Calculated properties

Compound, Space group, Theory, Result, experiment
Al2InN3, Cmc21, r²SCAN, density 4.92 g/cm^3; formation energy with respect to competing phases 8 meV/atom; E_coh 5.11 eV/atom, -
CrB-type CaSi, -, r²SCAN, E_form -0.61 eV/atom, "formation enthalpy -99.21 kJ/mol (powder, 298 K, Knudsen effusion mass spectrometry and microbalance)"
AlBe2CuTe4, Pmn21, r2SCAN+rVV10, volume 24.8 Å^3/atom, -
BiY3O7, P-1, r²SCAN, bulk elastic modulus 151 GPa, -